| Formula | Space group | Case | Functional | Remark | Calculated widest gap near the Fermi level [eV] | Calculated gap between filled and empty levels [eV] | measured |
|---|---|---|---|---|---|---|---|
| TiO₂-II | Pbcn | - | HSE06 | - | 4.133 | 4.133 | TiO2 (Pbcn): band gap = 3.18 eV (powder, nanostructure, valence-loss EELS and UV-VIS diffuse reflectance) |
| AlGaMgO₄ | Imma | - | HSE06 | - | 5.462 | 5.462 | - |
| ordered AlSe₀.₅S₀.₅ | R3m | point defect S_Se⁰, 28-atom cell | PBE0@PBE | - | 2.658 | 2.658 | - |
| ordered Hf₀.₅Zr₀.₅S₂ | P3̄m1 | point defect Cl_S (next to 3 Zr), 1 in 16 | r2SCAN+rVV10 | - | 1.171 | 0.000 | - |
| ordered Hf₀.₅Zr₀.₅O₂ | P2₁/m | - | HSE06@PBE | - | 6.255 | 6.255 | - |
| Mg4AsCl5 | P31m | - | PBE | - | 2.500 | 2.500 | - |
| Zn₂MgTe₃ | P3m1 | point defect Zn_Te⁰ (site 5 of 6), 36-atom cell | r2SCAN | doubtful: the moment doesn't fit the electron count, so bands are partly filled on this k-mesh | 0.510 | 0.000 | - |
| ordered InSe₀.₅S₀.₅ | P6̄m2 | - | HSE06@PBE | - | 1.176 | 1.176 | - |